{"compound": "Ti4Ni2As3", "space_group": "P21/m", "method": "r²SCAN+rVV10", "ΔE_f [eV/atom]": -0.87}
{"compound": "ordered In₀.₂₅Al₀.₇₅N", "space_group": "Cm, No. 8", "method": "hybrid DFT (HSE06)", "ΔE_f [eV/atom]": -1.03}
{"compound": "TiPr₂O₅", "space_group": "Pnma, No. 62", "method": "r²SCAN+rVV10", "ΔE_f [eV/atom]": -3.63}
{"compound": "WAl12", "space_group": "Im-3", "method": "DFT (r2SCAN)", "ΔE_f [eV/atom]": -0.07}
{"compound": "PbZnVO₅H", "space_group": "P2₁2₁2₁, No. 19", "method": "r²SCAN+U", "ΔE_f [eV/atom]": -1.88}
{"compound": "Mg2HgZnS4", "space_group": "I-42m", "method": "r²SCAN+rVV10", "ΔE_f [eV/atom]": -1.11}
{"compound": "Ga₂InY₂", "space_group": "P4/mbm, No. 127", "method": "DFT (r2SCAN)", "ΔE_f [eV/atom]": -0.75}
{"compound": "Hf₂SiAs₃", "space_group": "P4̄m2, No. 115", "method": "DFT (r2SCAN)", "ΔE_f [eV/atom]": -0.80}
{"compound": "Bi12OsO20", "space_group": "I23", "method": "DFT (r2SCAN)", "ΔE_f [eV/atom]": -1.21}
{"compound": "NiLaCa", "space_group": "Cmcm, No. 63", "method": "DFT (r2SCAN)", "ΔE_f [eV/atom]": -0.17}
{"compound": "Ca2Co4Ge3P", "space_group": "P4mm", "method": "DFT (PBEsol)", "ΔE_f [eV/atom]": -0.64}
{"compound": "TlAg(SeO4)2", "space_group": "C2/m", "method": "hybrid DFT (HSE06)", "ΔE_f [eV/atom]": -0.57}
{"compound": "Bi₇O₅F₁₁", "space_group": "C2, No. 5", "method": "DFT (r2SCAN)", "ΔE_f [eV/atom]": -2.20}
{"compound": "Na3Sn", "space_group": "I4/mmm", "method": "DFT (r2SCAN)", "ΔE_f [eV/atom]": -0.19}
{"compound": "In3GaTe4", "space_group": "I-42m", "method": "r²SCAN+rVV10", "ΔE_f [eV/atom]": -0.36}
{"compound": "La₂PbTe₄", "space_group": "I4̄2d, No. 122", "method": "r²SCAN+rVV10", "ΔE_f [eV/atom]": -1.46}
{"compound": "Mn3FeS6", "space_group": "R-3", "method": "DFT (r2SCAN)", "ΔE_f [eV/atom]": -0.80}
{"compound": "BePt", "space_group": "Pm3̄m, No. 221", "method": "DFT (r2SCAN)", "ΔE_f [eV/atom]": -0.77}
{"compound": "SnCu₂La₂", "space_group": "P4/mbm, No. 127", "method": "DFT (r2SCAN)", "ΔE_f [eV/atom]": -0.46}
{"compound": "Y₈Ge₅As", "space_group": "I4̄, No. 82", "method": "DFT (r2SCAN)", "ΔE_f [eV/atom]": -1.09}
{"compound": "ordered Sc₂Se₀.₅S₂.₅", "space_group": "C2/m, No. 12", "method": "r²SCAN+rVV10", "ΔE_f [eV/atom]": -2.08}
{"compound": "Ti3O(PO4)3", "space_group": "P21/m", "method": "DFT (r2SCAN)", "ΔE_f [eV/atom]": -2.79}
{"compound": "Pt₃Y₂Ge₅", "space_group": "Cmc2₁, No. 36", "method": "DFT (r2SCAN)", "ΔE_f [eV/atom]": -0.81}
{"compound": "GaDy₃O₆", "space_group": "Cmc2₁, No. 36", "method": "DFT (r2SCAN)", "ΔE_f [eV/atom]": -3.47}
{"compound": "Sc₄As₃S", "space_group": "Cmmm, No. 65", "method": "DFT (r2SCAN)", "ΔE_f [eV/atom]": -1.75}
{"compound": "In₃Y₂", "space_group": "Fdd2, No. 43", "method": "DFT (r2SCAN)", "ΔE_f [eV/atom]": -0.60}
{"compound": "VBiSrO₅", "space_group": "P1̄, No. 2", "method": "DFT (r2SCAN)", "ΔE_f [eV/atom]": -2.53}
{"compound": "Sc₁₀Ge₃Te₃", "space_group": "P6̄2m, No. 189", "method": "DFT (r2SCAN)", "ΔE_f [eV/atom]": -0.92}
{"compound": "Hf5ZrN3", "space_group": "C2/m", "method": "DFT (r2SCAN)", "ΔE_f [eV/atom]": -1.35}
{"compound": "rock-salt YAs", "space_group": "Fm-3m", "method": "DFT (r2SCAN)", "ΔE_f [eV/atom]": -1.82, "experiment": "formation enthalpy -324 kJ/mol (298 K, thermochemical tables)"}
{"compound": "CaCu2Si2", "space_group": "I4/mmm", "method": "DFT (PBEsol)", "ΔE_f [eV/atom]": -0.45}
{"compound": "ZnLaCa₂", "space_group": "I4/mmm, No. 139", "method": "r²SCAN+rVV10", "ΔE_f [eV/atom]": -0.15}